PBE+SOC predicts that RbAu (Pm-3m, no. 221) (remark: without LO-TO splitting) has a highest phonon wavenumber at q = 0 (without LO–TO splitting) of 61 cm-1.
PET-OMat-S (machine-learned potential) predicts that AlB4P5 (Cm, no. 8) (remark: without LO-TO splitting) has a highest phonon wavenumber at q = 0 (without LO–TO splitting) of 741 cm-1.
r2SCAN gives LaAu (Cmcm, no. 63) (+1% biaxial strain in (001), no Poisson relaxation) (remark: without LO-TO splitting) a highest phonon wavenumber at q = 0 (without LO–TO splitting) of 117 cm-1.
PBEsol predicts that CaF2 (Fm-3m, no. 225) (remark: without LO-TO splitting) has a highest phonon wavenumber at q = 0 (without LO–TO splitting) of 320 cm-1. In the lab, CaF2 (Fm-3m) shows a highest zone-centre phonon of 323 cm⁻¹ (fluorite, single crystal, 300 K, Raman spectroscopy).
MACE-MPA-0 (machine-learned potential) predicts that Pb3HfTi2O9 (P4/mmm, no. 123) (remark: without LO-TO splitting) has a highest phonon wavenumber at q = 0 (without LO–TO splitting) of 767 cm-1.
PET-OMat-S (machine-learned potential) gives Nb2RuCu (P4mm, no. 99) (remark: without LO-TO splitting) a highest phonon wavenumber at q = 0 (without LO–TO splitting) of 232 cm-1.
PBEsol gives L12 LaSn3 (+1.5% axial strain in the [001] direction) (remark: without LO-TO splitting) a highest phonon wavenumber at q = 0 (without LO–TO splitting) of 147 cm-1.
GFN1-xTB (tight binding) gives B4N3P (Imm2, no. 44) (remark: without LO-TO splitting) a highest phonon wavenumber at q = 0 (without LO–TO splitting) of 1497 cm-1.
MACE-MPA-0 (machine-learned potential) predicts that AgAlGe (F-43m, no. 216) (remark: without LO-TO splitting) has a highest phonon wavenumber at q = 0 (without LO–TO splitting) of 221 cm-1.
PBEsol gives MoTa2 (P-3m1, no. 164) (remark: without LO-TO splitting) a highest phonon wavenumber at q = 0 (without LO–TO splitting) of 203 cm-1.
PET-OMat-S (machine-learned potential) gives In3Ga3Al2As8 (P3m1, no. 156) (remark: without LO-TO splitting) a highest phonon wavenumber at q = 0 (without LO–TO splitting) of 348 cm-1.
SevenNet-l3i5 (machine-learned potential) predicts that Cu4GeSiO8 (P3m1, no. 156) (remark: without LO-TO splitting) has a highest phonon wavenumber at q = 0 (without LO–TO splitting) of 808 cm-1.